Computed values

According to HSE, a (110) thin film of Sr2V2O7 (~12 Å thick, indexed on the ordered crystal's axes, outermost O replaced by Se) has a calculated lowest direct band-gap energy E_dir of 3.205 eV.

According to GGA-PBEsol, the rhombohedral ordered Cd0.8Zn0.2S(11-20) surface [R3m] (slab thickness = 6.1 Å) has a calculated lowest direct band-gap energy E_dir of 1.842 eV.

Measurements on bulk SnS2 (CdI2 type (C6), P-3m1) find a smallest direct gap of 2.88 eV (direct transition, optical absorption). According to HSE06@PBE, a nanosheet of 2H-SnS2 (2-layer-thick film) has a calculated lowest direct band-gap energy E_dir of 2.630 eV.

Measurements on bulk GeS (Pnma) find a smallest direct gap of 1.7 eV (single crystal, 20 K, photoreflectance). According to DFT-LDA, a sheet of orthorhombic GeS [Pnma] (1 layer) has a calculated lowest direct band-gap energy E_dir of 1.610 eV.

According to GGA-PBEsol, the rhombohedral Ba2AuP(11-20) surface [R3m] (slab thickness = 9.1 Å) has a calculated lowest direct band-gap energy E_dir of 0.657 eV.

At the HSE12s level, the orthorhombic Zn3S2Se(110) surface [Cmc2_1] (slab thickness = 3.8 Å) shows a calculated lowest direct band-gap energy E_dir of 4.190 eV.

According to optB86b-vdW, the monoclinic AcHO2(100) surface [P2_1] (slab thickness = 4.2 Å) has a calculated lowest direct band-gap energy E_dir of 2.879 eV.

Measurements on PbS0.5Se0.5 (alloy, Fm-3m) find a band gap of 0.33 eV (300 K). According to EV93, Pb2SSe [I41/amd] has a calculated lowest direct band-gap energy E_dir of 0.829 eV.

At the HSE level, monoclinic Mg3SeTe2 [Cc] shows a calculated lowest direct band-gap energy E_dir of 3.153 eV.

At the AM05 level, tetragonal K3OBr [P4/mbm] shows a calculated lowest direct band-gap energy E_dir of 1.043 eV.

Experimentally, bulk MgF2 (P42/mnm) has a band gap of 12.0 eV. According to HISS, the rutile MgF2(110) surface (slab thickness = 9.8 Å) has a calculated lowest direct band-gap energy E_dir of 9.322 eV.

According to HSE, the (110) surface of LiCaCoH6 [F-43m] (9.4 Å film) has a calculated lowest direct band-gap energy E_dir of 4.401 eV.